First-principles data

Calculations on monoclinic Rb2Na2Pb4SbAs3 [Cm] ((001) plane strained biaxially by +1%) with HSE06 yield a maximum distance from Pb to its first-shell neighbors of 2.985 Å and an ε_⊥ (normal to the (001) plane) of -0.544 %.
Calculations on monoclinic HfWSe4 [P2/m] ((001) plane strained biaxially by +1.5%) with r2SCAN+rVV10 yield a unit-cell parameter a of 6.220 Å, a b-axis length of 3.582 Å, a lattice constant c of 6.175 Å, a crystal density of 8.187 g/cm³, a mean nearest-neighbor separation of 2.588 Å and a distance from hafnium to the closest atom in its first coordination shell of 2.647 Å.
Calculations on rhombohedral Sn5Ge2Pb3 [R3m] with MACE-MPA-0 (machine-learned potential) (remark: without LO-TO splitting) yield a highest Γ-point phonon frequency of 180 cm⁻¹.
With r2SCAN, we obtain for PdNi6 [C2/m] a magnetization M of 0.68 μ_B/atom.
With HSE06, we obtain for tetragonal CuFe4AlTe8 [P-42m] (remark: not the ground state) a largest local magnetic moment (spin contribution) of 3.227 μB.
Calculations on alpha-quartz SiO2 [P3221] with HSE06 yield a calculated band-gap energy of 7.71 eV. In experiments on it, the band gap is 9.0 eV (quartz, approximate).
Calculations on In3Al2P3Sb2 [Imm2] with PET-OMat-S (machine-learned potential) yield a frequency of the lowest Γ-point optical mode (negative values denote imaginary frequencies) of 42.25 cm⁻¹.
With mBEEF, we obtain for trigonal La3In2Ga [P-3m1] a DOS within ~0.2 eV of E_F of 0.533 states/eV per atom.
With HSE06+BSE, we obtain for palmierite-type Ba3Nb2O8 [R-3m] a lowest direct exciton binding energy of 1.226 eV, a lowest dipole-allowed exciton energy of 5.099 eV and a refractive index at λ = 589 nm from the Bethe–Salpeter equation of 1.993.
With rVV10, we obtain for rhombohedral Ta4MoSe10 [R3m] a DOS within ~0.4 eV of E_F of 0.560 states/eV per atom.
With PBEsol, we obtain for tetragonal Mo3Ga2 [P4/mbm] a DOS within ~0.2 eV of E_F of 0.746 states/eV per atom, an arithmetic mean of the Voigt and Reuss shear moduli of 99.68 GPa, a Hill Young's modulus E_H of 259.7 GPa, a stiffness matrix element C11 of 313.2 GPa, a stiffness matrix element C12 of 195.7 GPa and a stiffness matrix element C13 of 162.4 GPa.
With PET-OMAD-S (machine-learned potential), we obtain for RbBaP [F-43m] a bulk elastic modulus of 20 GPa.
With SevenNet-l3i5 (machine-learned potential), we obtain for tetragonal MgPt2Al [P4/mmm] a bulk elastic modulus of 148 GPa.
With HSE06, we obtain for rhombohedral NaLiHfTeO6 [R3] a crystal density of 5.708 g/cm³, a mean nearest-neighbor separation of 1.988 Å, a unit-cell parameter a of 5.332 Å, a lattice constant c of 15.31 Å and a mean bond length between the Hf site and its 6 nearest neighbours of 2.084 Å.
Calculations on NaCl3 [R-3m] (-0.5% uniaxial strain along [1-100]) with MS1 (remark: doubtful: the cells may differ in a second way, such as a distortion that only some of them made, so their differences needn't come from the stated change) yield a calculated band-gap energy of 2.85 eV.
With DD-r2SCANH, we obtain for C18H22Al2O4Se2 [P-1] (at 2 GPa) a calculated band-gap energy of 6.09 eV.
With rVV10, we obtain for triclinic C18H10F3NO6S4 [P-1] (external pressure of 1 GPa) a unit-cell parameter a of 7.784 Å, a b-axis length of 7.798 Å, a lattice constant c of 16.28 Å, a crystal density of 1.911 g/cm³, a mean nearest-neighbor separation of 1.280 Å and a distance from oxygen to the closest atom in its first coordination shell of 1.223 Å. As measured, C18H10F3NO6S4 (P-1) has a = 7.893, b = 8.096, c = 16.569 Å (single crystal, 300 K, single-crystal X-ray diffraction, on the paper's own axes).
With PET-OMAD-S (machine-learned potential), we obtain for BaAs3 [C2/m] (+2% uniaxial strain along [001]) a V/N of 27.2 A^3/atom.
With TASK, we obtain for rhombohedral ordered Mg0.25Cd0.75Te [R3m] a CBM effective mass of 0.16 m_0.
With HSE06, we obtain for Ag2HgGeSe4 [Pmn21] a calculated band-gap energy of 0.59 eV.
Calculations on orthorhombic Fe2CoNi2Ir7 [Cmm2] with r2SCAN yield a DOS within ~0.4 eV of E_F of 1.025 states/eV per atom, a DOS spin polarization near E_F of -4.55 % and a largest local magnetic moment (spin contribution) of 3.005 μB.
Calculations on Ca2IrO4 [Cmce] (at 8 GPa) with MACE-MPA-0 (machine-learned potential) yield a V/N of 12.3 A^3/atom. In the lab, Ca2IrO4 (P-62m) at ambient pressure shows a volume of 11.70 Å³/atom (diffraction).
With optB88-vdW, we obtain for TiMnO4 [P21/c] a magnetization M of 0.00 μ_B/atom.
With PBEsol, we obtain for hexagonal MnNi7 [P-6m2] a V/N of 10.6 A^3/atom.